Task: estimate the MACE-MPA-0 (machine-learned potential) result for zinc metasilicate (ZnSiO3) [R-3c, no. 167].
Answer: formation energy -2.05 eV per atom
Measurements on ZnSiO3 (phase not stated) find a formation enthalpy of -1262 kJ/mol.

Task: estimate the r²SCAN+rVV10 result for PbSrBr4 [P4/mmm, no. 123] (remark: doubtful).
Answer: hole mass (harmonic mean over directions) 0.959 m_e

Q: What does GGA-PBEsol give for BiCoTe [Pmn21, no. 31]?
A: The elastic Debye temperature is 281.2 K.

Q: What does B3PW91 give for Al2WO6 [P-31m] (at 5 GPa)?
A: The theoretical smallest direct gap is 4.638 eV.

Task: estimate the DFT-LDA result for Ga4La [I4/mmm, no. 139].
Answer: density of states within about 0.2 eV of the Fermi level 0.364 states/eV per atom

Q: What does PET-MAD-S 1.6 (machine-learned potential) give for Sc4As3S [Cmmm, no. 65] (-1% biaxial strain in the (001) plane)?
A: The lowest optical phonon at the zone centre (negative if imaginary) is 102.2 cm⁻¹.

Task: estimate the DFT-LDA result for ordered V3W0.5Mo0.5 [P4/mmm, no. 123].
Answer: volume 13.2 Å³ per atom

Q: What does r²SCAN+D3(BJ)-ATM give for Pt2TaS5Te [Cm, no. 8]?
A: The volume is 21.0 Å³ per atom.

Q: What does optB88-vdW give for WTa2Si6 [C222, no. 21]?
A: The density of states within about 0.2 eV of the Fermi level is 0.270 states/eV per atom.

Task: estimate the GGA-PBEsol result for Mg2CdTe3 [Cmc21].
Answer: theoretical band gap 1.83 eV

Task: estimate the rSCAN result for Al2AuNi [P3m1, no. 156].
Answer: density of states within about 0.2 eV of the Fermi level 0.403 states/eV per atom and mean Fermi velocity 6.300 10⁵ m/s

Task: estimate the HISS result for TiHfOS [R3m, no. 160].
Answer: volume 13.0 Å³ per atom

Task: estimate the r²SCAN result for titanium dioxide (TiO2) [Pnma, no. 62].
Answer: formation energy -3.27 eV per atom
When TiO2 (rutile, P42/mnm) is measured, the formation enthalpy is -3.252 eV/atom (298 K).

Q: What does HSE give for Ag4Mg2La [I4/mmm, no. 139] (on the lattice of SrMg2Ag4)?
A: The theoretical band gap is 0.00 eV.

Q: What does HISS give for PtTe [P63/mmc]?
A: The volume is 21.4 Å³ per atom.
Measurements on it find a volume of 19.93 Å³/atom (diffraction).

Task: estimate the r²SCAN result for Zn3BeSe4 [P-43m, no. 215].
Answer: highest zone-centre vibration of the computed cell 446.3 cm⁻¹ and energy of mixing from ZnSe and BeSe in the F-43m structure 16.68 meV/atom

Q: What does PET-OMat-S+D3(BJ) (machine-learned potential) give for WIn2Ba3O9 [P-3m1, no. 164]?
A: The volume is 14.8 Å³ per atom.

Q: What does QSGW give for B2NP [R3m] (+1.5% biaxial strain in the (10-10) plane)?
A: The theoretical band gap is 1.14 eV.

Task: estimate the r²SCAN result for Co2NiSiGe [P-6m2, no. 187].
Answer: formation energy -0.14 eV per atom

Task: estimate the PET-OMAD-S (machine-learned potential) result for AlGa2NP2 [I-4m2, no. 119] (remark: without LO-TO splitting).
Answer: highest zone-center phonon frequency 508 cm⁻¹

Task: estimate the GW (G0W0@r²SCAN) result for Cd4Mg2S3Se3 [Cm, no. 8].
Answer: theoretical smallest direct gap 1.525 eV

Task: estimate the MACE-MPA-0+D3(BJ) (machine-learned potential) result for LuSbBr6 [C2].
Answer: lowest optical phonon at the zone centre (negative if imaginary) 38.42 cm⁻¹

Q: What does PET-MAD-S 1.6 (machine-learned potential) give for CaPbSe2 [R-3m]?
A: The formation energy is -1.49 eV per atom.

Q: What does HSE give for ordered In0.5Ga0.5AsO4 [P-1, no. 2] (on the lattice of InGaSb2O8)?
A: The theoretical smallest direct gap is 1.448 eV.

Task: estimate the r²SCAN result for Pt8SnGe [C2/m] (remark: without LO-TO splitting).
Answer: highest zone-center phonon frequency 240 cm⁻¹

Q: What does DFT-LDA give for AlYAs2 [P3m1, no. 156]?
A: The mean electron effective mass is 0.11 electron masses.

Task: estimate the GGA-PBEsol result for Al4Ta2Ti [I4/mmm, no. 139].
Answer: formation energy -0.22 eV per atom

Task: estimate the GFN1-xTB (tight binding) result for Ga2In2N3As [Pmm2, no. 25] (+2.4% biaxial strain in the (010) plane).
Answer: energy relative to the unstrained cell 8.166 meV/atom and mean in-plane stress, positive in tension 3.131 GPa

Q: What does MACE-MPA-0 (machine-learned potential) give for VFeF6 [R-3] (+2% biaxial strain in the (0001) plane)?
A: The energy relative to the unstrained cell is 2.214 meV/atom and the mean in-plane stress, positive in tension is 0.864 GPa.

Q: What does DFT-LDA give for YLaC4 [Cmmm, no. 65]?
A: The density of states within about 0.4 eV of the Fermi level is 0.316 states/eV per atom.

Task: estimate the HISS result for AgAlS2 [R-3m].
Answer: theoretical smallest direct gap 3.720 eV
Measurements on AgAlS2 (chalcopyrite, I-42d) find a band gap of 3.13 eV.

Task: estimate the r²SCAN+rVV10 result for PbCdSSe [P-6m2, no. 187].
Answer: formation energy -0.66 eV per atom